First-principles data

| Crystal | Space group | Case | Functional | Remark | Result | observed |
|---|---|---|---|---|---|---|
| SnPtSe4 | P2/m | nanosheet, 1-layer-thick film | PET-OMAD-S (machine-learned potential) | doubtful: it includes the strain energy of another functional's geometry | formation energy -0.38 eV/atom | - |
| hexagonal barium cobaltite | - | - | PET-OMat-S (machine-learned potential) | - | volume 13.6 Å³/atom | BaCoO3 (P-6m2): volume = 13.11 Å³/atom (diffraction) |
| B4P3N | P-43m | - | DFT (PBEsol) | - | bulk modulus 196 GPa | - |
| titanium orthosilicate (TiSiO4) | Pmn2_1 | - | DFT (PBE) | - | lattice constant a 2.827 Å; lattice constant b 8.981 Å; lattice constant c 4.421 Å; density 4.141 g/cm³; mean distance to the nearest neighbour 1.836 Å; shortest distance between two atoms 1.797 Å | - |
| zinc tungstate (ZnWO4) | P2/c | (001)-oriented surface, 10.0 Å thick layer | HSE06@PBE | - | theoretical smallest direct gap 5.264 eV | - |
| TaNb2C3 | I4/mmm | neutral C vacancy (next to 5 Nb and 1 Ta), 30-atom cell, from the pure elements | DFT (PBE) | - | formation energy 0.31 eV | - |
| gallium phosphide (GaP) | R-3m | neutral interstitial P, 28-atom host supercell, Ga-rich regime | AM05 | doubtful: it includes the strain energy of another functional's geometry | formation energy 3.73 eV | - |
| cadmium hafnate (CdHfO3) | R3c | (11-20)-oriented surface, 5.5 Å thick layer | DFT (r2SCAN) | - | ionization potential 6.17 eV | - |
| ordered Ge0.5Si0.5O2 | C222_1 | neutral Si vacancy, 24 atoms per supercell | HSE06@PBE | - | theoretical gap between filled and empty levels 2.759 eV; net spin moment of the cell 4 μB; largest spin moment on one atom 0.594 μB | - |
| ordered Sn0.25Si0.75C | P-43m | - | DFT (PBEsol) | - | bulk modulus 196 GPa | - |
| Al2BP3 | I-4m2 | neutral interstitial P, 30-atom supercell, referenced to the pure elements | PBE+D3(BJ) | doubtful: it includes the strain energy of another functional's geometry | formation energy 0.34 eV | - |
| SnGe4STe4 | Cm | (010) surface, 6.3 Å film | DFT-LDA | doubtful: it includes the strain energy of another functional's geometry | surface energy 0.47 J/m2 | - |
| indium monosulfide (InS) | C2/m | - | HSE06@PBE | - | theoretical band gap 1.40 eV | InS (Pnnm): band gap = 1.9 eV (single crystal, 300 K, optical measurements) |
| ZrSiC2 | P3m1 | (11-20)-oriented surface, 8.2 Å thick layer | hybrid DFT (HSE06) | doubtful: the cells may differ in a second way, such as a distortion that only some of them made, so their differences needn't come from the stated change | theoretical band gap 0.99 eV | - |
| CoNiSi2 | Pmn2_1 | - | DFT (PBEsol) | - | volume 11.6 Å³/atom | - |
| Pt2Mo-type VNi2 | Immm | (010)-oriented surface, 8.9 Å thick layer | DFT (PBE) | - | density of states within about 0.2 eV of the Fermi level 1.345 states/eV per atom | - |
| NaTiO2 | R3m | neutral O vacancy (3-fold site), 28 atoms per supercell | DFT (PBEsol) | - | density of states within about 0.4 eV of the Fermi level 0.444 states/eV per atom | - |
| CuAl4 | I4/mmm | - | DFT (PBE) | - | lattice constant a 2.838 Å; lattice constant c 19.05 Å | - |
| copper disulfide (CuS2) | Pa-3 | (001)-oriented surface, 5.7 Å thick layer | PBE+D3 | - | density of states within about 0.2 eV of the Fermi level 0.831 states/eV per atom | - |
| BiSbSeTe2 | Cm | - | DFT (PBEsol) | - | volume 30.7 Å³/atom | - |
| hcp ruthenium | P6_3/mmc | (0001)-oriented surface, 4.2 Å thick layer | DFT (PBE) | - | density of states within about 0.2 eV of the Fermi level 1.210 states/eV per atom | - |
| ordered Si0.5Ge0.125Sn0.375 | P2 | Sb dopant on a Sn site (next to 2 Si and 2 Sn), 1 in every 12 substituted | DFT (PBE) | doubtful | density of states within about 0.4 eV of the Fermi level 0.147 states/eV per atom | - |
| Pb3CdTe4 | C2/m | (100)-oriented surface, 21.9 Å thick layer | DFT (PBEsol) | - | surface energy 0.43 J/m2 | - |
| BaSrTiSnO6 | I-4 | - | DFT (PBEsol) | - | volume 13.0 Å³/atom | - |